crystal & symmetry & case & functional & remark & theoretical band gap [eV] & experiment \\
\hline
Pb$_3$Bi(PO$_4$)$_3$ & No. 9 & - & HSE06+D3 & - & 5.15 & - \\
orthorhombic SrPbO3 & Pnma & - & HSE06 & - & 1.52 & band gap 1.76 eV (optical) \\
BaMn2As2 & I4/mmm & on the r2SCAN structure & LAK & - & 0.64 & band gap 0.86 eV (single crystal, infrared transmission) \\
CuSCN (copper(I) thiocyanate) & No. 61 & using the r²SCAN-relaxed structure & B3LYP & - & 4.02 & CuSCN (phase not stated): band gap 3.4 eV \\
tetragonal potassium bifluoride & - & - & optB88-vdW & - & 7.18 & - \\
ZnSeO3 & Pbca & - & BLYP & - & 3.92 & - \\
K4Ge(P2S6)2 & C2/c & - & B3LYP & it relaxed far from the starting structure & 3.70 & K4Ge(P2S6)2 (monoclinic): band gap 3.0 eV (single crystal) \\
rhombohedral perovskite cesium germanium chloride & - & - & revPBE & it relaxed far from the starting structure & 3.23 & - \\
Pb$_2$Nb$_2$O$_3$(SeO$_3$)$_4$ & No. 15 & - & r2SCAN & - & 3.05 & Pb2Nb2O3(SeO3)4 (monoclinic): band gap 3.15 eV \\
IrSe$_2$ (iridium diselenide) & No. 62 & - & OFR2 & - & 0.14 & optical gap 1.0 eV (orthorhombic, polycrystal, p-type, approximate value) \\
monoclinic Cu2GeS3 & Cc & on the r2SCAN structure & r2SCAN with spin-orbit coupling & - & 0.42 & band gap 1.59 eV (exciton photoluminescence) \\
chalcopyrite copper gallium telluride & - & cell and ions relaxed in r2SCAN+rVV10 & r2SCANh & - & 1.36 & band gap 1.18 eV (chalcopyrite) \\
KAg$_{11}$V$_4$O$_{16}$ & No. 61 & using the r²SCAN-relaxed structure & HSE06 with spin-orbit coupling & - & 2.06 & - \\
double perovskite tricalcium tungstate & - & - & optB86b-vdW & - & 3.19 & band gap 3.6 eV (powder, diffuse reflectance) \\
CdSc$_2$S$_4$ & No. 227 & - & HSE06 & - & 1.98 & optical gap 2.3 eV (spinel, optical absorption) \\
Ba$_3$V$_2$O$_8$ (barium orthovanadate) & No. 166 & using the r²SCAN-relaxed structure & an optimally tuned hybrid with spin-orbit coupling & - & 6.10 & band gap 3.8 eV (powder, diffuse reflectance) \\
Bi2ZnB2O7 & Pba2 & - & PBE0 & - & 4.46 & Bi2ZnB2O7 (phase not stated): band gap 3.03 eV \\
α-bismuth triborate & No. 5 & - & HSE06+D3 & - & 5.32 & band gap 4.55 eV (single crystal) \\
MnGeAs$_2$ (manganese germanium diarsenide) & No. 122 & - & r2SCAN+D4 & - & 1.06 & - \\
KFeO$_2$ (potassium ferrite) & No. 61 & - & B3LYP & - & 4.65 & - \\
Rb2In2(Te4O10)(TeO3)2 & P-1 & - & HSEsol & - & 4.30 & - \\
KInSe$_2$ & No. 15 & cell and ions relaxed in r2SCAN+rVV10 & HSE06 & - & 2.53 & KInSe2 (C2/c): optical gap 2.71 eV (at an unstated temperature, from a Tauc plot of absorption, on a film) \\
CsCdInTe$_3$ & No. 15 & - & HSE06, corrected for spin-orbit coupling & - & 1.76 & band gap 1.78 eV (monoclinic) \\
antifluorite potassium selenide & - & - & vdW-DF2 & - & 1.75 & - \\
GaP (gallium phosphide) & - & - & HSE06 & - & 2.28 & band gap 2.27 eV \\
cotunnite-type strontium hydride & No. 62 & - & HSE06 & - & 4.15 & - \\
manganese germanium diphosphide chalcopyrite & - & - & HSEsol & - & 1.87 & - \\
B20 iron germanide & No. 198 & - & HSEsol & - & 0.00 & band gap 0 eV (a metal, no gap) \\
Ag8GeS6 & Pna21 & on the r2SCAN structure & r2SCANh & - & 1.54 & band gap 1.39 eV (single crystal, photocurrent quantum yield spectra) \\
cubic perovskite strontium germanate & - & - & r2SCANh & - & 1.98 & band gap 2.7 eV (cubic perovskite) \\
calcite-type zinc carbonate & - & - & LAK & - & 4.49 & - \\
columbite nickel niobate & - & - & MS2 & - & 2.39 & band gap 2.2 eV (columbite-type orthorhombic) \\